Calculated properties

Q: What does SevenNet-l3i5 (machine-learned potential) give for AlGaInAs3 (P3m1) (remark: without LO-TO splitting)?
A: The ω_max(Γ) is 334 cm^-1.

Q: What does PBEsol give for ordered Sc0.5In0.5N (P4/mmm) (uniaxial strain ∥ [110]: +2.4%) (remark: without LO-TO splitting)?
A: The ω_max(Γ) is 518 cm^-1.

In experiments on CuO (monoclinic tenorite, C2/c), the highest zone-centre phonon is 633.5 cm⁻¹ (powder, in situ Raman).
Q: What does r²SCAN give for CuO (P4_2/mmc) (remark: without LO-TO splitting)?
A: The ω_max(Γ) is 542 cm^-1.

Task: estimate the PET-OMat-S (machine-learned potential) result for CuAl2 (P-3m1) ((11-20) plane strained biaxially by +3%) (remark: without LO-TO splitting).
Answer: ω_max(Γ) 314 cm^-1

When unstrained Ni3S2 (R32) is measured, the highest zone-centre phonon is 351 cm⁻¹ (Raman).
Task: estimate the MACE-MPA-0 (machine-learned potential) result for rhombohedral Ni3S2 ((0001) plane strained biaxially by +3%) (remark: without LO-TO splitting).
Answer: ω_max(Γ) 262 cm^-1

Q: What does PBEsol give for ZnSnO2 (P3m1) (remark: without LO-TO splitting)?
A: The ω_max(Γ) is 478 cm^-1.

Q: What does MACE-MPA-0 (machine-learned potential) give for HfZrS4 (P-4m2) (remark: without LO-TO splitting)?
A: The ω_max(Γ) is 330 cm^-1.

Q: What does PBE give for SnMgN2 (R3m) (remark: without LO-TO splitting)?
A: The ω_max(Γ) is 643 cm^-1.

Task: estimate the PBE result for Al2AsSb (R3m) (remark: without LO-TO splitting).
Answer: ω_max(Γ) 346 cm^-1

Task: estimate the PET-MAD-S 1.6+D3(BJ) (machine-learned potential) result for CdHgTe2 (P3m1) (+1.5% biaxial strain in the (0001) plane, other dimensions held) (remark: without LO-TO splitting).
Answer: ω_max(Γ) 140 cm^-1

Task: estimate the PET-OMat-S (machine-learned potential) result for Ni9PtCo2 (P4/mmm) (remark: without LO-TO splitting).
Answer: ω_max(Γ) 272 cm^-1

Q: What does PBEsol give for CaCl2 (Fm-3m) ((001) plane strained biaxially by +2%) (remark: without LO-TO splitting)?
A: The ω_max(Γ) is 199 cm^-1.

Task: estimate the MACE-MPA-0 (machine-learned potential) result for CuMg6S7 (R-3m) (remark: without LO-TO splitting).
Answer: ω_max(Γ) 393 cm^-1

Q: What does LDA give for CoPd2NiGe4 (Pm) (remark: without LO-TO splitting)?
A: The ω_max(Γ) is 289 cm^-1.

Q: What does PET-OMat-S (machine-learned potential) give for SnZn3Pd3Ge (Pm) (remark: without LO-TO splitting)?
A: The ω_max(Γ) is 184 cm^-1.

Experimentally, In2S3 (tetragonal defect spinel, I41/amd) has a highest zone-centre phonon of 367 cm⁻¹ (Raman scattering).
Task: estimate the MACE-MPA-0 (machine-learned potential) result for epsilon-In2S3 (remark: without LO-TO splitting).
Answer: ω_max(Γ) 311 cm^-1

Q: What does PET-OMat-S (machine-learned potential) give for LiPd4AuAl2 (R-3m) (remark: without LO-TO splitting)?
A: The ω_max(Γ) is 450 cm^-1.

Q: What does PET-OMat-S (machine-learned potential) give for ordered Hf0.5Zr0.5O2 (P-4m2) (pressure: 4 GPa) (remark: without LO-TO splitting)?
A: The ω_max(Γ) is 653 cm^-1.

Q: What does GFN1-xTB (tight binding) give for SnCSi6 (R3m) (remark: without LO-TO splitting)?
A: The ω_max(Γ) is 503 cm^-1.

Task: estimate the PET-OMat-S+D3(BJ) (machine-learned potential) result for ordered AlP0.5As0.5 (R3m) (cell parameters taken from Ga2PAs) (remark: without LO-TO splitting).
Answer: ω_max(Γ) 423 cm^-1

Q: What does vdW-DF2 give for ordered In0.5Ga0.5N (P-4m2) (remark: without LO-TO splitting)?
A: The ω_max(Γ) is 535 cm^-1.

Task: estimate the PBEsol result for CaNa (P4/mmm) (remark: without LO-TO splitting).
Answer: ω_max(Γ) 156 cm^-1

Task: estimate the GFN1-xTB (tight binding) result for omega-phase Ti ((11-20) plane strained biaxially by -0.8%) (remark: without LO-TO splitting).
Answer: ω_max(Γ) 284 cm^-1

Q: What does PBEsol give for Na2MgSe2 (Ibam) (-2.4% uniaxial strain along [001]) (remark: without LO-TO splitting)?
A: The ω_max(Γ) is 369 cm^-1.